First-principles data

C6H3Cl2NO2 (P21/m, #11), at 4 GPa | DSH | calculated Eg^dir 4.324 eV
ordered Zr0.75Ti0.25O2 (P-43m, #215) | LAK | calculated Eg^dir 3.941 eV
MgB2Se4 (I4/m, #87), on the lattice of MgB2S4 | hybrid DFT (HSE06) | calculated Eg^dir 2.054 eV
MoSi2 (P6422), on the lattice of TaSi2 | DFT (r2SCAN) | calculated Eg^dir 0.469 eV
C14H10N2 (P21/c, #14), at 2 GPa | HSE06+D3(BJ) | calculated Eg^dir 3.321 eV
C14H12O8S4 (P-1, #2) | DFT (LDA) | calculated Eg^dir 0.717 eV
C18H14N2O2Te2 (P21/c, #14) | DD-r²SCANH | calculated Eg^dir 3.042 eV
CH7F5N6O2S (P-1, #2) | HSE06+D3(BJ) | calculated Eg^dir 5.152 eV
Sr2Ca2Bi2Se (strontium calcium bismuth selenide) (I4/mmm, #139) | hybrid DFT (HSE06) | calculated Eg^dir 0.884 eV | median optical transition energy 3.074 eV
Sr4Sn3O10 (strontium tin oxide) (I4/mmm, #139), +2.4% biaxial strain in the (100) plane | DFT-PBEsol | calculated Eg^dir 1.915 eV
NaBiAg2Cl6 (sodium bismuth silver chloride) (R3, #146), at 6 GPa | DD-RSH-CAM | calculated Eg^dir 5.439 eV
ordered MgPbP1.5As0.5 (C2, #5), on the lattice of Mg2Sn2P3As | DFT (LDA) | calculated Eg^dir 0.436 eV
Cd4GeSiO8 (P2/m), +2.4% biaxial strain in the (010) plane, other dimensions held | hybrid DFT (HSE06) | calculated Eg^dir 2.040 eV
BiAsO4 (I41/amd, #141), on the lattice of BiTaO4 | LC-ωPBE | calculated Eg^dir 9.636 eV | median optical transition energy 13.62 eV
BI3 (P63/m, #176) | HSE06+D3 | calculated Eg^dir 4.037 eV | hole effective mass (harmonic mean over directions) 2.255 m_e
CN2OS2 (P212121) | HSE06+D3(BJ) | calculated Eg^dir 3.519 eV | median optical transition energy 8.320 eV
Na2H4ScO4Cl (P4/nmm, #129) | evGW0@r²SCAN | calculated Eg^dir 7.596 eV
ZnMg5S4Te2 (P3m1, #156) | hybrid DFT (HSE06) | calculated Eg^dir 1.733 eV | hole effective mass (harmonic mean over directions) 0.472 m_e
C12H8AgN5O3 (C2) | HSEsol | calculated Eg^dir 3.099 eV
SnO (tin oxide) (Pca21, #29) | DSH | calculated Eg^dir 3.068 eV | median optical transition energy 5.335 eV; vs lab value: SnO (P4/nmm): smallest direct gap = 2.27 eV
Cs2InBiI6 (cesium indium bismuth iodide) (R3, #146), +2.25% shear strain between [1-100] and [0001] | optB88-vdW (remark: doubtful: the cells may differ in a second way, such as a distortion that only some of them made, so their differences needn't come from the stated change) | calculated Eg^dir 0.526 eV
Zr-Fe-Sn compound ZrFe2Sn (Fm-3m, #225) | SCAN | calculated Eg^dir 0.611 eV
HfGeSn2Se8 (P-1, #2) | HSE06+D3(BJ) (remark: doubtful) | calculated Eg^dir 0.394 eV
Sr2BiSbO6 (R-3), on the lattice of Ca2BiSbO6 | hybrid DFT (HSE06) | calculated Eg^dir 4.245 eV | median optical transition energy 9.541 eV
ordered BeSnP1.5As0.5 (C2, #5) | rVV10 | calculated Eg^dir 0.878 eV
Rb2CdGe (Cmcm), on the lattice of Rb2CdPb | hybrid DFT (HSE06) (remark: doubtful: the gap is so narrow that the bands may be crossed or inverted) | calculated Eg^dir 0.325 eV
PbH3Br (Cmc21, #36), at 7.5 GPa | DFT (r2SCAN) | calculated Eg^dir 3.292 eV
PSiF7 (P-1, #2) | rVV10 | calculated Eg^dir 3.757 eV
TeI4 (I41/amd, #141), +1.2% biaxial strain in the (001) plane | HSEsol (remark: doubtful: the step to a band edge, which was taken from another method's bands, may not hold here) | calculated Eg^dir 2.557 eV
AlN (aluminum nitride) (Fm-3m, #225), -2% uniaxial strain along [110] | hybrid DFT (HSE06) | calculated Eg^dir 7.456 eV | hole effective mass (harmonic mean over directions) 0.562 m_e | energy relative to the unstrained structure 6.395 meV/atom | uniaxial stress (+ tensile, − compressive) -12.61 GPa; vs lab value: AlN (F-43m): smallest direct gap = 5.93 eV (film, spectroscopic ellipsometry)
Zn2In2As2SeS (Pm), +1.12% shear strain between [100] and [010] | TASK | calculated Eg^dir 1.345 eV
Ba3SrTa2O9 (barium strontium tantalum oxide) (P63/m, #176), at 9 GPa | B3PW91 | calculated Eg^dir 6.050 eV